We ran PBE on tetragonal CdTi (space group P4/nmm, #129) (remark: doubtful) and found that its mean Fermi velocity is 3.584 10⁵ m/s.

We ran GFN1-xTB (tight binding) on cubic Pt (space group Fm-3m, #225) and found that its volume is 17 Å³/atom. Experiment gives it a volume of 15.09 Å³/atom (diffraction).

We ran PBE+D3(BJ) on cubic BP and found that its calculated band gap is 1.3 eV. As measured, BP (F-43m) has a band gap of 2.1 eV.

When rhombohedral AlGaN2 (space group R3m, #160) (+1.6% biaxial strain in the (0001) plane) is calculated with GW (G0W0@PBE), the calculated band gap is 3.8 eV.

When hexagonal HfN (space group P63/mmc, #194) is calculated with PBEsol, the density of states within about 0.2 eV of the Fermi level is 0.255 states/eV per atom, the Drude plasma energy (mean over directions) is 5.441 eV, the Drude plasma energy (in the basal plane) is 3.768 eV, the Drude plasma energy (along c) is 7.772 eV, the resistivity times mean free path, ρλ (mean over directions) is 12.46 10⁻¹⁶ Ω m² and the resistivity times mean free path, ρλ (in the basal plane) is 27.54 10⁻¹⁶ Ω m². When HfN (Fm-3m) is measured, the plasma energy is 7.3 eV (film, 295 K, Drude-Lorentz fit to published optical spectra) and the plasma energy is 8.09 eV (film, 295 K, Drude-Lorentz fit to published optical spectra).

When D022 Al3V is calculated with r2SCAN, the density of states within about 0.2 eV of the Fermi level is 0.157 states/eV per atom and the mean Fermi velocity is 2.245 10⁵ m/s.

When tetragonal ZnMg3Na4As4 (space group I-42m, #121) is calculated with PET-OMAD-S (machine-learned potential), the shear modulus (Hill average) is 19.72 GPa, the Young's modulus (Hill average) is 49.60 GPa, the highest zone-centre vibration of the computed cell is 332.6 cm⁻¹, the energy of mixing from NaMgAs and NaZnAs in the P4/nmm structure is -0.272 meV/atom, the Poisson's ratio (Hill average) is 0.258 and the longitudinal speed of sound in a polycrystal is 4.263 km/s.

When α-SnTe is calculated with r2SCAN, the volume is 33 Å³/atom. When SnTe (Fm-3m) is measured, the volume is 31.55 Å³/atom (diffraction).

When hexagonal WHfN2 (space group P-6m2, #187) is calculated with PBEsol, the elastic constant C13 is 163.1 GPa, the elastic constant C33 is 641.4 GPa, the elastic constant C44 is 199.3 GPa, the Drude plasma energy (mean over directions) is 1.879 eV, the Drude plasma energy (in the basal plane) is 2.222 eV and the Drude plasma energy (along c) is 0.845 eV.

We ran PBEsol on tetragonal PdIrSi2 (space group P4/mmm, #123) and found that its energy of formation is -0.3 eV/atom.

When B2NP (space group P-4m2) is calculated with PBEsol (remark: without LO-TO splitting), the top optical phonon is 910 cm-1.

We ran PBE+SOC on antifluorite K2Se (space group Fm-3m) (at 2 GPa) and found that its calculated band gap is 2.3 eV.

We ran PET-OMAD-S (machine-learned potential) on TlBiTe2 (space group C2/m) and found that its elastic Debye temperature is 149.7 K.

When hexagonal Nb3HfN4 (space group P-6m2, #187) is calculated with PET-MAD-S 1.6 (machine-learned potential), the volume is 11 Å³/atom.

We ran PBEsol on Cu3Au-type Cu3Pt (+2.4% uniaxial strain along [001], other dimensions held) (remark: without LO-TO splitting) and found that its top optical phonon is 228 cm-1.

When hexagonal MgB2 (-1.5% uniaxial strain along [11-20]) is calculated with PBEsol, the electrons' mean free path at 300 K is 19.79 nm.

We ran PBEsol on Ta3VC2 (space group P3m1) and found that its energy of formation is -0.6 eV/atom.

When α-Sn (space group Fd-3m, #227) (+3% biaxial strain in the (001) plane) is calculated with PBE, the density of states within about 0.2 eV of the Fermi level is 0.123 states/eV per atom, the energy relative to the unstrained cell is 10.34 meV/atom and the mean in-plane stress, positive in tension is 1.444 GPa.

We ran optB88-vdW on cubic K (space group Im-3m, #229) and found that its density of states within about 0.4 eV of the Fermi level is 0.766 states/eV per atom.

We ran PBEsol on SiGeO4 (space group Cmmm) and found that its mean electron mass is 0.34 m_e.

When L12 Pd3Sc (space group Pm-3m, #221) is calculated with PBE, the density of states within about 0.2 eV of the Fermi level is 0.679 states/eV per atom and the mean Fermi velocity is 3.613 10⁵ m/s.

When Al4As3Sb (space group I-42m) is calculated with LDA, the volume is 24 Å³/atom.

We ran MACE-MPA-0 (machine-learned potential) on hexagonal GaTi2 (space group P63/mmc, #194) (-4.5% biaxial strain in the (0001) plane, other dimensions held) and found that its energy relative to the unstrained cell is 84.74 meV/atom and its mean in-plane stress, positive in tension is -20.76 GPa.

When RhNiAg2 (space group P4/mmm) is calculated with PBEsol, the volume is 14 Å³/atom.